Calculated properties

TaTi2MoCN3 in P3m1 | PBE | formation energy from the elements -0.80 eV/atom
indium(I) iodide (InI) in Cmcm | PBEsol | atomic volume 34.6 Å3/atom [measured: volume = 37.35 Å³/atom (diffraction)]
TaBSi2 in P3m1 | PBEsol | Hill shear modulus 70.03 GPa | polycrystalline Young's modulus (Hill) 184.6 GPa | stiffness matrix element C11 232.5 GPa | stiffness matrix element C12 96.38 GPa | stiffness matrix element C13 139.8 GPa | stiffness matrix element C33 368.3 GPa
WP2 in Pa-3 | r²SCAN+rVV10 | average DOS within approximately ±0.4 eV of the Fermi level 1.228 states/eV per atom
MgCu3Ni4O8 in R-3m | PBE+U | atomic volume 9.5 Å3/atom
orthorhombic NiGe in Pnma, +4.5% shear strain between [001] and [100] | LDA | average DOS within approximately ±0.2 eV of the Fermi level 0.307 states/eV per atom
Fe5Co in P-3m1 | PBE | atomic volume 11.0 Å3/atom
magnesium germanium nitride (MgGeN2) in R3m, -1% biaxial strain parallel to (0001) | PET-OMAD-S (machine-learned potential) (remark: without LO-TO splitting) | ω_max(Γ) 820 1/cm
TaMoSe4 in Cm, +1% biaxial strain parallel to (100) | optB88-vdW | average DOS within approximately ±0.2 eV of the Fermi level 0.529 states/eV per atom
PtNiSi2 in Pmc21 | PBEsol | atomic volume 13.3 Å3/atom
MnP-type nickel monosilicide in Pnma | LAK | computed band gap 0.00 eV [measured: band gap = 0 eV (metallic, no gap)]
In2AlP2Sb in Imm2, +2% uniaxial strain along [001] | r2SCAN | lattice parameter a 4.176 Å | b lattice parameter 4.222 Å | c 18.33 Å | theoretical density 4.525 g/cm3 | mean distance to the closest neighbouring atom 2.541 Å | minimum first-shell coordination distance d_min of Al 2.444 Å
SrTi2Si2 in P-3m1 | PBE | theoretical density 3.309 g/cm3 | mean distance to the closest neighbouring atom 2.719 Å | lattice parameter a 4.246 Å | c 7.699 Å | mean distance between the titanium site and the 4 closest atoms 2.592 Å
La2ScAlO6 in I4/m, +1.6% biaxial strain in the (001) plane, other dimensions held | PBEsol | computed band gap 3.55 eV
CoCuAl2 in Cmme, +1.5% biaxial strain parallel to (001) | PBEsol | average DOS within approximately ±0.2 eV of the Fermi level 0.123 states/eV per atom | strain-induced change in total energy 6.483 meV atom⁻¹ | average in-plane stress (tensile positive) 5.293 GPa
BaAl2HfO6 in Imm2, using the SrAl2HfO6 cell parameters | PBEsol | computed band gap 3.73 eV